Simulation summary

| formula | symmetry | case | expt. | theory | computed band gap [eV] |
|---|---|---|---|---|---|
| Sn3Sb2Te6 | C2/m | - | - | DFT (PBEsol) | 0.00 |
| cubic PbZrSr2O6 | Fm-3m | - | - | HSEsol | 4.15 |
| monoclinic ordered Ga0.75Al0.25N | Cm | biaxially strained by +2% in the (001) plane, cell otherwise fixed | Ga0.75Al0.25N (alloy, P63mc): band gap = 3.95 eV (film, 106 nm, 300 K, spectroscopic ellipsometry) | HSE06@PBE | 3.09 |
| orthorhombic Re2YSiC | Cmcm | under uniaxial strain of -1.5% in the [100] direction | - | DFT (PBEsol) | 0.00 |
| 4H-ZnS | - | - | band gap = 3.85 eV (4H) | PW91 | 2.21 |
| hexagonal GaV3 | P6_3/mmc | - | GaV3 (Pm-3n): band gap = 0 eV (a metal, no gap) | SCAN | 0.00 |
| monoclinic ordered InTe0.125Se0.125S0.75 | Cm | -1.5% (010) biaxial strain | - | HSE06@PBE | 1.79 |
| rhombohedral Co7Ti4Ge3Si3 | R3m | at 2 GPa | - | vdW-DF-cx | 0.00 |